AgCrOF3 (P2_1) by r2SCAN meta-GGA => magnetic moment per atom 0.33 μB/atom
BaSr2Hf3O9 (P-3m1) by MACE-MPA-0 (machine-learned potential) => G_Hill 96.81 GPa, polycrystalline Young's modulus (Hill) 242.2 GPa, C11 288.7 GPa, C12 95.13 GPa, C13 104.0 GPa, C33 275.0 GPa
anti-rutile dititanium nitride, -3% uniaxial strain along [100] by MACE-MPA-0 (machine-learned potential) => average volume per atom 12.2 Å3/atom; vs experimental value: unstrained Ti2N (P42/mnm): volume = 12.37 Å³/atom (diffraction)
GeSSe (P3m1), on the lattice of SnSSe by optB88-vdW => min. optical phonon freq. at Γ (imag. as negative) 95.41 1/cm
Mn3Fe3Ga2 (Amm2), +3% biaxial strain in the (010) plane, other dimensions held by DFT (PBEsol) => magnetic moment per atom 1.31 μB/atom
Ti4S2Se3Te3 (P3m1) by DFT-LDA => D(E) averaged from about 0.4 eV below to about 0.4 eV above E_F 0.748 states/eV per atom
IrMn3F12 (Im-3m) by PBE+U => average volume per atom 16.0 Å3/atom
Ag2Pb (Fm-3m) by EAM (force field) => average volume per atom 25.4 Å3/atom
δ-tungsten mononitride (P-6m2), +0.8% biaxial strain in the (0001) plane by DFT (PBEsol) => strain component in the direction normal to (0001) -0.651 %
ordered Hf0.25Ti0.75 (Imm2), -2.4% uniaxial strain along [100] by DFT (PBE) => D(E) averaged from about 0.2 eV below to about 0.2 eV above E_F 1.053 states/eV per atom, mean Fermi velocity ⟨v_F⟩ 2.635 10⁵ m/s
NiFe2 (Fm-3m) by RPBE => bulk modulus B 138 GPa; vs experimental value: NiFe2 (alloy, Fm-3m): bulk modulus = 101.6 GPa (298 K, adiabatic)
MnVPAs (P3m1) by MACE-MPA-0 (machine-learned potential) => G_Hill 86.56 GPa, polycrystalline Young's modulus (Hill) 210.2 GPa, C11 177.1 GPa, C12 56.39 GPa, C13 110.9 GPa, C33 249.0 GPa
LaTi2BiO6 (R32) by DFT-LDA => D(E) averaged from about 0.2 eV below to about 0.2 eV above E_F 0.417 states/eV per atom
Mn2GaAlSn2 (P4mm), spins alternating (110) planes by DFT (PBE) => crystal density 6.837 g/cc, average nearest-neighbor distance ⟨d_NN⟩ 2.653 Å
Cs2CdSeSO6 (R3m), at 4.5 GPa by CHGNet 0.3.0 (machine-learned potential) => average volume per atom 16.9 Å3/atom
CdHgZn2Te4 (R3m) by DFT (PBEsol) => average volume per atom 31.1 Å3/atom
RhCo3 (Cmmm) by RPBE => magnetic moment per atom 1.49 μB/atom
Co6ZrSiGe5 (P6mm) by r2SCAN meta-GGA => D(E) averaged from about 0.4 eV below to about 0.4 eV above E_F 0.563 states/eV per atom
WRuCuAl (Pmmm), at 7.5 GPa by DFT (PBEsol) => D(E) averaged from about 0.2 eV below to about 0.2 eV above E_F 0.463 states/eV per atom, mean Fermi velocity ⟨v_F⟩ 5.210 10⁵ m/s
ScSbSeTe2 (P21/m) by HSE06 hybrid DFT => calculated band gap 1.36 eV
Ruddlesden-Popper Sr2SnO4 (I4/mmm), +1.6% biaxial strain in the (110) plane by PET-OMAD-S (machine-learned potential) => strain energy 4.993 meV per atom, half-trace of the in-plane stress tensor (compression negative) 3.318 GPa
MgBe2As2 (P-3m1) by HSE06@PBE => calculated band gap 0.97 eV
hexagonal InGaO3, at 6 GPa by DFT (PBEsol) => CBM effective mass 0.20 m_0
ordered ZnS0.5Se0.5 (R3m) by LDA (VWN) (remark: doubtful: it includes the strain energy of another functional's geometry) => energy relative to the Cm phase 5.70 meV per atom